compound & symmetry & case & functional & remark & result & measured \\
\hline
TiTa2Mo5 & I4/mmm & - & LDA & doubtful: it includes the strain energy of another functional's geometry & enthalpy of formation -0.14 eV per atom & - \\
VHfTi₂N₄ & R3m & (0001) plane strained biaxially by +3% & r²SCAN & - & lattice strain Δd/d0 of the (0001) planes -2.062 % & - \\
Ga₄Ir₃Mn & Im3̄m & - & PBEsol+DMFT & not the ground state & largest screened d-shell local moment in the paramagnetic phase 1.663 μB; instantaneous d-shell moment (maximum over sites) 2.480 μB; mass enhancement m*/m 2.181 & - \\
HfCoMnSi₂ & I4̄m2 & - & MACE-MPA-0 (machine-learned potential) & doubtful: it relaxed to a cell whose proportions differ from the given one's by over 8%; without LO-TO splitting & maximum zone-center phonon frequency (no LO-TO splitting) 446 1/cm & - \\
NiKO₆I & P312 & - & PBEsol & doubtful: two programs disagree under PBEsol & reflectivity R(λ = 589 nm) 23.82 %; k at 589 nm 0.894; refractive index at a wavelength of 193 nm 1.258 & - \\
uranium borocarbide (UBC) & Cmcm & (001) plane strained biaxially by +0.8% & PET-OMat-S (machine-learned potential) & - & strain energy per atom 1.909 meV/atom; average in-plane stress (tensile positive) 3.191 GPa & - \\
AgCoBa₂N & P4/mmm & - & BEEF-vdW & - & enthalpy of formation -0.37 eV per atom & - \\
InZnPd₄Sc₂ & C2/m & ordered C2/m structure & PET-OMAD-S (machine-learned potential) & - & volume per atom 16.2 Å³/atom & - \\
Pd₁₀VNb & C2/m & - & r²SCAN & - & theoretical density 11.14 g/cm^3; mean nearest-neighbour (NN) spacing 2.721 Å; a-axis length 7.866 Å; lattice parameter b 7.871 Å; unit-cell edge length c 6.140 Å; conventional unit cell angle β 108.7 deg & - \\
W₄TiSe₁₀ & P3̄m1 & - & rev-vdW-DF2 & - & density of states N(E) averaged over approximately EF ± 0.4 eV 0.455 states/eV per atom & - \\
BaSi4O9 & C2 & - & HISS & - & volume per atom 11.2 Å³/atom & - \\
hafnium silicate (HfSiO₄) & Pmmm & - & PBE0 & - & theoretical Eg 4.44 eV & HfSiO4 (amorphous): band gap = 6.0 eV \\
MoTa₃N₂ & P3m1 & (0001) plane strained biaxially by -1.5% & rMS-RPBEl & - & density of states N(E) averaged over approximately EF ± 0.2 eV 0.498 states/eV per atom; strain energy per atom 4.681 meV/atom; average in-plane stress (tensile positive) -3.765 GPa & - \\
C13H10N4Te5 & C2 & +1.5% biaxial strain in the (010) plane, other dimensions held & rVV10 & - & theoretical minimum direct energy gap 1.117 eV & - \\
TaFeSr₂O₆ & P4/mmm & (001) plane strained biaxially by +1% & vdW-DF-cx & - & volume per atom 12.5 Å³/atom & unstrained TaFeSr2O6 (P21/c): volume = 12.57 Å³/atom (diffraction) \\
NaBaTiBiO6 & F-43m & +0.5% biaxial strain in the (001) plane & HSE06 & - & strain energy per atom 0.578 meV/atom; average in-plane stress (tensile positive) 1.781 GPa & - \\
K2PdS2 & Cmc21 & - & LDA & doubtful: it includes the strain energy of another functional's geometry & enthalpy of formation -1.01 eV per atom & - \\
CsRbH2 & P4/mmm & -2.4% biaxial strain in the (110) plane & PBEsol & - & ε(0) 12.1 & - \\
Zn₃Rh₄As & I4/mmm & - & PET-MAD-S 1.6 (machine-learned potential) & - & C44 81.12 GPa; Poisson's ratio (Voigt–Reuss–Hill average) 0.302; isotropic aggregate VP 5.125 km/s; S-wave velocity of the polycrystalline material 2.727 km/s; Debye temperature derived from elastic moduli 381.3 K & - \\
PbZnCdMgS₄ & I4̄ & - & LDA & doubtful: it includes the strain energy of another functional's geometry & enthalpy of formation -0.83 eV per atom & - \\
NiCo₉Ta₂ & P4/mmm & - & PBEsol & - & minimum optical phonon frequency ω_min at the Γ point (imaginary modes negative) 102.6 1/cm & - \\
rhombohedral bismuth & R3̄m & -0.75% uniaxial deformation along [112̄0] & PBEsol+D3(BJ) & doubtful: the k-mesh, or the interpolation on it, may be too coarse & density of states N(E) averaged over approximately EF ± 0.2 eV 0.111 states/eV per atom & - \\
Cs2Rb2TeSe & P21/m & - & r²SCAN & - & volume per atom 51.2 Å³/atom & - \\
HfSi₅N₈ & I4̄ & (001) plane strained biaxially by +2% & GFN1-xTB (tight binding) & - & strain energy per atom 6.318 meV/atom; average in-plane stress (tensile positive) 4.577 GPa & - \\